DFT results

* VTe₅ (#63): r2SCAN N(E) within ~0.4 eV of EF 0.265 states/eV per atom, spin polarization P close to the Fermi level 47.64 %, highest spin magnetic moment among all atomic sites 1.606 μB
* HfV2Te4 (C2/m): PET-OMat-S (machine-learned potential) (remark: not the ground state) ΔHf -0.47 eV per atom
* PtTiSr₂O₆ (#127): r2SCAN ΔHf -2.61 eV per atom
* CrNiF₅ (#15): PBEsol+DMFT largest persistent d-electron local moment in the paramagnet 2.938 μB, maximum instantaneous local moment of a d shell 3.023 μB
* InAlLa₂O₆ (#148): HSE12s theoretical energy band gap 6.21 eV
* zirconium disulphide (#186), +1% equibiaxial strain in (0001): LDA (remark: doubtful: differences from other cells or methods may come from unequal k-meshes, smearings or other settings) conduction-band effective mass 0.76 m₀
* hcp aluminium, under uniaxial strain of +0.8% in the [0001] direction: HSE06 N(E) within ~0.2 eV of EF 0.366 states/eV per atom, average Fermi velocity 16.93 10⁵ m/s
* C26H16O2 (P21/c), at 1 GPa: r2SCAN+D3(BJ) theoretical energy band gap 1.89 eV
* NiPt₂CoMn₂ (#99): PBEsol (remark: not the ground state) total magnetic moment per atom 1.75 μB per atom
* C8H6N2O2S4 (P-1): r2SCAN+D3(BJ) a-axis lattice constant 4.744 angstrom, unit-cell edge length b 5.455 angstrom, c lattice constant 10.59 angstrom, D_calc 1.796 g/cc, nearest-neighbor distance averaged over all atoms 1.294 angstrom [experiment: a = 4.733, b = 5.627, c = 10.879 Å (single crystal, 298 K, single-crystal X-ray diffraction, on the paper's own axes)]
* MgSnPbSe₃ (#107): PBEsol theoretical minimum vertical band gap 0.315 eV
* NaLiBeGeSe4 (I-4), -1% uniaxial strain along [001]: HSE06 theoretical energy band gap 3.08 eV
* InAl2GaAs2P2 (Cm): r2SCAN D_calc 4.090 g/cc, nearest-neighbor distance averaged over all atoms 2.418 angstrom, a-axis lattice constant 14.91 angstrom, unit-cell edge length b 3.992 angstrom, c lattice constant 6.932 angstrom, ∠(a, c) of the conventional cell 117.6 °
* Cu₁₃Pd₂ (#2), +3% equibiaxial strain in (001): PBEsol N(E) within ~0.4 eV of EF 0.316 states/eV per atom, energy difference ΔE with respect to the unstrained lattice 11.44 meV/atom, avg. in-plane stress (+ = tension) 4.333 GPa
* Mn2Ni4PtPd (Pmmm): HISS theoretical energy band gap 0.00 eV
* perovskite GaYO₃ (#62): HLE17 theoretical energy band gap 4.54 eV
* Pt4NiCu3 (P4/mmm), -1.5% uniaxial strain along [100]: r2SCAN N(E) within ~0.2 eV of EF 0.651 states/eV per atom, spin polarization P close to the Fermi level -34.37 %, highest spin magnetic moment among all atomic sites 1.089 μB, energy difference ΔE with respect to the unstrained lattice 1.315 meV/atom, uniaxial tensile stress (negative in compression) -2.059 GPa
* carbon dioxide-III (#64): rVV10 (remark: doubtful: two programs disagree under rVV10) cell volume per atom 14.0 Å³/atom [experiment: CO2 (Pa-3): volume = 14.82 Å³/atom (150 K, diffraction)]
* Sn₄CuAuCo₂ (#164): r2SCAN+rVV10 ΔHf -0.01 eV per atom
* K2PbGe2Te4 (C2/m): r2SCAN conduction-band effective mass 0.22 m₀
* ordered CdSe₀.₁₂₅Te₀.₈₇₅ (#25): r2SCAN B0 41 GPa
* Au₄Pd₃Ti₂ (#12): PET-MAD-S 1.6 (machine-learned potential) cell volume per atom 16.0 Å³/atom
* LiMnBi (P4/nmm): PBEsol (remark: doubtful: the gap is so narrow that the bands may be inverted) reciprocal of the direction-averaged inverse hole effective mass 0.365 m₀
* Ba2YZrO6 (C2/m): r2SCAN ΔHf -3.34 eV per atom
* Rb₂SeI₆ (#225): PBEsol Poisson's ratio νH in the Hill approximation 0.307, polycrystalline longitudinal elastic wave velocity vl 2.136 km/s, polycrystalline transverse sound velocity 1.127 km/s, Debye temperature ΘD from the average sound velocity 110.1 K
* MgSr₂O₂I₂ (#12), +1% equibiaxial strain in (001): PET-OMat-S (machine-learned potential) energy difference ΔE with respect to the unstrained lattice 1.277 meV/atom, avg. in-plane stress (+ = tension) 0.795 GPa
* Au2Pb (Fd-3m), -1% biaxial strain in the (001) plane: LDA energy difference ΔE with respect to the unstrained lattice 1.960 meV/atom, avg. in-plane stress (+ = tension) -1.510 GPa
* TaVIr10 (Imm2): r2SCAN a-axis lattice constant 8.267 angstrom, unit-cell edge length b 8.763 angstrom, c lattice constant 4.776 angstrom, D_calc 20.68 g/cc, nearest-neighbor distance averaged over all atoms 2.681 angstrom, shortest Ta–neighbor distance in the first coordination shell 2.736 angstrom
* Sr2W3O8 (C2/m), -3.6% biaxial strain in the (010) plane: PBEsol cell volume per atom 12.6 Å³/atom
* PtNi₃Rh₄Ge₄ (#215), under 9 GPa: r2SCAN cell volume per atom 14.1 Å³/atom
* MgNi2O4 (I41/a), spins alternating (110) planes: PBEsol total magnetic moment per atom 0.00 μB per atom
* Pd₃IrY₂ (#166), under 4 GPa: HSE06 N(E) within ~0.2 eV of EF 0.600 states/eV per atom